First-principles data

CoCuAl (space group F-43m) by PBEsol (remark: doubtful: it includes the strain energy of another functional's geometry) → formation energy per atom 0.31 eV atom⁻¹
caesium bifluoride (space group I4/mcm) by SevenNet-0 (machine-learned potential) → formation energy per atom -2.27 eV atom⁻¹; vs experiment: formation enthalpy -923.9 kJ/mol (298.15 K, evaluated thermochemical table)
Sr4MgZnN4 (space group Cmmm) by SevenNet-l3i5 (machine-learned potential) → formation energy per atom -0.55 eV atom⁻¹
ScZrGa2Ge2 (space group Amm2) by r²SCAN → formation energy per atom -0.57 eV atom⁻¹
TiNbO4 (space group Cmmm) by WC (remark: doubtful: it includes the strain energy of another functional's geometry) → formation energy per atom -2.93 eV atom⁻¹
ZrTiS4 (space group P21/m) by PET-OMAD-S (machine-learned potential) → formation energy per atom -1.43 eV atom⁻¹
HfZrSe2Te2 (space group Pm) by PBE+D3(BJ) → formation energy per atom -1.09 eV atom⁻¹
HfWN2 (space group P-6m2) by PBEsol → formation energy per atom -1.09 eV atom⁻¹
Nb2MoWS4Se4 (space group Pm) by LDA (remark: doubtful: it includes the strain energy of another functional's geometry) → formation energy per atom -0.95 eV atom⁻¹
fluorite-type Al2Cu (space group Fm-3m) by PBEsol (remark: doubtful: it includes the strain energy of another functional's geometry) → formation energy per atom -0.18 eV atom⁻¹; vs experiment: Al2Cu (θ, I4/mcm): formation enthalpy -40.2 kJ/mol
Ti4S4TeSe3 (space group P3m1) by r2SCAN+D3(BJ)-ATM+SOC (remark: doubtful: it includes the strain energy of another functional's geometry) → formation energy per atom -1.38 eV atom⁻¹
ZrSnS4 (space group P2/m), 2D slab, 1 layer by r2SCAN+rVV10 (remark: doubtful: it includes the strain energy of another functional's geometry) → formation energy per atom -1.09 eV atom⁻¹
barium diazenide (space group C2/c) by PET-OMAD-S (machine-learned potential) → formation energy per atom -0.67 eV atom⁻¹; vs experiment: formation enthalpy -172 kJ/mol
ordered GeS0.5Se0.5 (space group P21/m) by rev-vdW-DF2 → formation energy per atom -0.32 eV atom⁻¹
Cu3Au-type Cu3Pt by SCAN (remark: doubtful: it includes the strain energy of another functional's geometry) → formation energy per atom -0.18 eV atom⁻¹; vs experiment: formation enthalpy -43.19 kJ/mol (powder, direct synthesis calorimetry)
HfZrTiN3 (space group I4mm) by revTPSS (remark: doubtful: it includes the strain energy of another functional's geometry) → formation energy per atom -1.82 eV atom⁻¹